DFT results

## ZnGa2Ge3Te2 in C2
r²SCAN results
calculated band-gap energy: 0.43 eV

## M'-LuTaO4 in P2/c
DD-RSH-CAM with spin-orbit coupling results
calculated band-gap energy: 6.94 eV

## NaCl-type lutetium monobismuthide
HSE06 results
calculated band-gap energy: 0.00 eV
observed: band gap = 0 eV (metallic, no gap)

## tetragonal perovskite strontium tin oxide
r²SCAN+rVV10 results
calculated band-gap energy: 2.65 eV
observed: SrSnO3 (perovskite, Pnma): optical gap = 4.06 eV

## CrVO4-type thallic phosphate
HSE06 results
calculated band-gap energy: 2.54 eV

## Tl5BiTe4 in C2/m
HSE06 results
calculated band-gap energy: 0.67 eV

## ScInTe3 in Cmc21
HSE06 results
calculated band-gap energy: 1.16 eV

## Ca3LaMn2O8 in Amm2
r²SCAN results
calculated band-gap energy: 0.00 eV

## BiAlTeCl4 in I-4
HSE06 with spin-orbit coupling results
calculated band-gap energy: 1.40 eV

## V2MoO8 in Cmm2
HSE06 results
calculated band-gap energy: 2.12 eV

## Ni2Pt3 in Cmmm
r²SCAN results
calculated band-gap energy: 0.00 eV

## In17GaMo3O36 in P1
HSE06 results
calculated band-gap energy: 3.68 eV

## Zn3BeSe4 in I-42m
HSE06 with spin-orbit coupling results
calculated band-gap energy: 2.90 eV

## GeSiS4 in I-4
HSE06 results
calculated band-gap energy: 3.48 eV

## CaGa2O4 in P21/c
HSE06 results
calculated band-gap energy: 4.87 eV

## Ca14CdZnO16 in P4/mmm
HSE06 results
calculated band-gap energy: 4.47 eV

## dialuminum trisulfide in R-3c, start: r²SCAN
GW (G0W0 from r²SCAN) results
calculated band-gap energy: 3.87 eV
observed: Al2S3 (P61): band gap = 4.1 eV

## ordered ZnSe0.25S0.75 in R3m
r²SCAN+rVV10 results
calculated band-gap energy: 2.14 eV

## K9Y3Si12O32F2 in P-1
HSE06 results
calculated band-gap energy: 6.48 eV

## Cs2Li2ZrS4 in C222
DD-r²SCANH with spin-orbit coupling results
calculated band-gap energy: 5.01 eV

## LuTiTaO6 in P21/c
r²SCAN results
calculated band-gap energy: 3.89 eV

## Na2GeSe3 in P21/c
HSE06 results
calculated band-gap energy: 2.65 eV
observed: band gap = 2.6 eV (absorption edge in optical transmission)

## PdSi64 in P-43m
HSE06 results
calculated band-gap energy: 1.12 eV

## SrMgAsF in P4/nmm
r²SCAN results
calculated band-gap energy: 1.94 eV